Computed values

| Crystal | Symmetry | Case | Functional | Remark | Result | observed |
|---|---|---|---|---|---|---|
| Ga<sub>2</sub>NbSbO<sub>8</sub> | Cm | neutral missing oxygen atom (site 8 of 8), 36-atom supercell, referenced to the pure elements | DFT (PBEsol) | - | E<sub>f</sub> 5.23 eV | - |
| cubic Laves phase NbCo<sub>2</sub> | - | neutral cobalt on the niobium site, Nb-rich case, periodic cell with 24 atoms | DFT (PBE) | - | E<sub>f</sub> 0.78 eV | - |
| WMoSe<sub>4</sub> | Pmmn | free-standing 2D crystal, 1 monolayer | DFT (PBEsol) | - | valence band maximum below the vacuum level 5.19 eV | - |
| HfPtSi<sub>2</sub> | Pmn2<sub>1</sub> | - | DFT (r2SCAN) | - | density of states within about 0.4 eV of the Fermi energy 0.320 states/eV per atom | - |
| NiPt | P-6m2 | - | vdW-DF-cx | - | total magnetic moment per atom 0.52 μ_B/atom | NiPt (disordered, Fm-3m): saturation moment per atom 0.25 μB (disordered, vibrating sample magnetometer) |
| Nb<sub>2</sub>S<sub>3</sub>Se | P3m1 | arsenic replacing selenium, substitution level 1/4 | PBE+D3(BJ) | - | density of states within about 0.4 eV of the Fermi energy 0.700 states/eV per atom | - |
| Ta<sub>6</sub>C<sub>2</sub>N | P312 | - | DFT (PBEsol) | - | bulk elastic modulus 292 GPa | - |
| diamond cubic Si | Fd-3m | - | GLLB-SC | - | computed band gap E<sub>g</sub> 1.10 eV | band gap 1.12 eV (adamantine, 300 K) |
| L12 FeNi3 | Pm-3m | - | EAM (force field) | - | longitudinal sound velocity v<sub>l</sub> (polycrystalline) 5.394 km/s; transverse acoustic velocity v<sub>T</sub> in polycrystalline form 2.838 km/s; Debye temperature (elastic) 423.6 K | FeNi3 (phase not stated): Debye temperature 400 K (calorimetric, approximate value, specific heat) |
| Cs<sub>2</sub>AgInBr<sub>2</sub>Cl<sub>4</sub> | I4/mmm | - | PBE+D3(BJ) | - | atomic volume 30.6 Å³ per atom | - |
| SrZrO<sub>2</sub> | R3m | (11-20) face, 7.3 Å thin film | HSE06@PBE | doubtful: the step to a band edge, which was taken from another method's bands, may not hold here | computed direct gap E<sub>g</sub>,dir 0.353 eV | - |
| GaAlAsSb | R3m | - | MACE-MPA-0 (machine-learned potential) | without LO-TO splitting | highest phonon wavenumber at q = 0 (without LO–TO splitting) 305 cm⁻¹ | - |
| MnFeB<sub>2</sub> | - | (100)-oriented film, thickness ≈ 7 Å, indices referred to the ordered cell | DFT (r2SCAN) | - | density of states within about 0.2 eV of the Fermi energy 0.511 states/eV per atom; spin polarization near the Fermi level -23.13 %; highest spin magnetic moment among all atomic sites 2.900 μ_B | - |
| AgCuAl<sub>2</sub> | Imm2 | (100) face, 8.7 Å thin film | PW91 | - | WF 3.93 eV | - |
| Al<sub>2</sub>H<sub>3</sub>P<sub>3</sub>O<sub>9</sub> | P6<sub>3</sub>/m | - | RPBE | doubtful: it includes the strain energy of another functional's geometry | formation energy -1.93 eV per atom | - |
| SnGeBi4Te8 | Cm | sheet, 1 layer | vdW-DF2 | doubtful | valence band maximum below the vacuum level 5.33 eV | - |
| BaSr<sub>3</sub>Cl<sub>8</sub> | Pm-3m | - | DFT (LDA) | - | conduction-band effective mass 0.37 m₀ | - |
| Sn<sub>2</sub>GeSi | P-4m2 | neutral tin on the germanium site, referenced to the elemental phases, 32 atoms per supercell, biaxial ε<sub>∥</sub> = +0.5% in (001) | DFT (PBEsol) | - | E<sub>f</sub> 0.11 eV | - |
| IrPtSi<sub>2</sub> | Pmn2<sub>1</sub> | (100) face, 5.3 Å thin film | DFT (PBEsol) | - | WF 4.92 eV | - |
| WMoS<sub>2</sub>Se<sub>2</sub> | P3m1 | indium replacing molybdenum, substitution level 1/4 | PBE+D3(BJ) | doubtful: the moment doesn't fit the electron count, so bands are partly filled on this k-mesh | total spin moment per cell 1.185 μ_B; highest spin magnetic moment among all atomic sites 0.156 μ_B | - |
| antifluorite Mg2Ge | Fm-3m | In substituting for Ge, 1 in 16 | DFT (r2SCAN) | - | substitution energy 1.31 eV | - |
| HfTaNbC<sub>3</sub> | I4mm | (110) face, 9.1 Å thin film | rSCAN | - | WF 3.52 eV | - |
| Ir3Al | Pm-3m | neutral Al-on-Ir antisite, 32-atom cell | TPSS | - | density of states within about 0.4 eV of the Fermi energy 0.912 states/eV per atom | - |
| rocksalt muriate of potash | Fm-3m | (001) face, 15.6 Å thin film | hybrid DFT (HSE06) | - | valence band maximum below the vacuum level 7.21 eV | KCl (Fm-3m): ionisation energy 8.72 eV (photoelectric threshold) |
| In2GaAsSb2 | Imm2 | - | RPBE | - | computed band gap E<sub>g</sub> 0.00 eV | - |
| A15 Mo<sub>3</sub>Ir | - | - | RPBE | - | density of states within about 0.4 eV of the Fermi energy 1.079 states/eV per atom | - |
| tetralithium silicate | P-1 | nitrogen replacing oxygen (site 2 of 4), substitution level 1/16 | DFT (PBE) | - | substitution energy 5.57 eV | - |
| YSc4N5 | C2/m | (100) surface, 9.4 Å film | DFT (PBE) | - | γ<sub>surf</sub> 2.75 J/m^2 | - |
| orthorhombic germanium(II) sulfide | Pnma | free-standing 2D crystal, 1 monolayer | rev-vdW-DF2 | - | CBM depth below vacuum 3.52 eV | GeS (Pnma): electron affinity 4.11 eV (photoemission ionisation energy minus band gap) |
| CuPt-ordered Ga<sub>2</sub>PAs | - | (11-20) face, 9.8 Å thin film | DFT (r2SCAN) | - | γ<sub>surf</sub> 0.80 J/m^2 | - |
| manganese disulphide | Pa-3 | (001) face, 5.4 Å thin film | DFT (PBEsol) | doubtful | density of states within about 0.2 eV of the Fermi energy 0.242 states/eV per atom; spin polarization near the Fermi level -80.66 % | - |
| Zn<sub>2</sub>Ni<sub>2</sub>TiSiO<sub>8</sub> | Imm2 | - | hybrid DFT (HSE06) | - | total magnetic moment per atom 0.29 μ_B/atom | - |